Calculated properties

| compound | symmetry | system | functional | remark | result | measured |
|---|---|---|---|---|---|---|
| B2 potassium chloride (110) | Pm-3m | film thickness 16.3 Å | r²SCAN | - | IP 5.85 eV | KCl (Fm-3m): ionisation energy 8.6 eV (slow-electron absorption) |
| LuY2Ni3Sb3 | P3m1 | - | PBE | doubtful: the gap is so narrow that the bands may be inverted | harmonic average of the effective mass of holes over crystal directions 0.231 m_e | - |